Computed values

crystal  symmetry  case  functional  remark  result  experiment
Li3PSeS3  Cm  Br(Se), sublattice concentration 1/8  LDA  -  cell spin magnetic moment 1 μB; largest atomic spin magnetic moment 0.197 μB  -
Ru2LaKO6  Amm2  Ta(Ru), sublattice concentration 1/6  PBE0  -  calculated largest gap near E_F 1.191 eV; calculated occupied-unoccupied gap 1.191 eV; largest atomic spin magnetic moment 1.164 μB  -
3R-moly disulfide  R3m  2D sheet, N = 2 layers  HSE06@PBE  doubtful  ionization potential 5.6 eV  MoS2 (2H monolayer, P63/mmc): ionisation energy = 6.02 eV (monolayer, UPS)
SnZrS2Se2  Cm  -  r²SCAN+rVV10  -  density of states within about 0.2 eV of the Fermi energy 0.118 states/eV per atom  -
Ga2Au  -  (111) slab, thickness ≈ 7 Å  PBE  -  vacuum work function 4.1 eV  -
GeBiSb3Te7  P3m1  neutral V(Sb) (site 2 of 3), supercell size: 36 atoms  LAK  doubtful  cell spin magnetic moment 0.110 μB; largest atomic spin magnetic moment 0.007 μB  -
GaInN2  P3m1  Hg(Ga), sublattice concentration 1/9  RPBE  doubtful  cell spin magnetic moment 0.000 μB; largest atomic spin magnetic moment 0.000 μB  -
ZnMgO2(11-20) surface  R-3m  t_film = 6.1 Å  LDA  -  electron affinity (EA) 4.0 eV  -
Ru2Y5(001) surface  C2/c  t_film = 10.7 Å  PBE  doubtful: it includes the strain energy of another functional's geometry  γ_surf 1.4 J/m^2  -
zirconium titanate(010) surface  P21/m  t_film = 7.2 Å  MACE-MPA-0 (machine-learned potential)  -  γ_surf 0.6 J/m^2  -
W3NbSe8  Pmm2  neutral V(Se) (site 1 of 4), 24-atom cell, μ_i = μ_i(pure element)  r²SCAN+D3(BJ)  -  energy of formation 3.0 eV  -
CuPt-ordered In2PAs(11-20) surface  -  t_film = 8.5 Å  PBE0@PBE  -  ionization potential 5.7 eV  -
TaNbC2  P-6m2  (11-20) surface, 9.2 Å film  PBE  -  density of states within about 0.2 eV of the Fermi energy 0.550 states/eV per atom  -
dicesium tin hexaiodide double perovskite  -  -  PBEsol  doubtful: it includes the strain energy of another functional's geometry  heat of formation -1.1 eV/atom  -
NiAs-type nickel bismuthide(11-20) surface  P63/mmc  t_film = 4.1 Å  PBEsol  -  mean distance to the closest neighbouring atom 2.553 angstrom; distance between the top and bottom atomic planes of the slab 2.599 angstrom; shortest nearest-neighbor distance 2.553 angstrom  -
Si4Ge3Sn  P3m1  -  PET-MAD-S 1.6 (machine-learned potential)  -  V/N 23 A^3/atom  -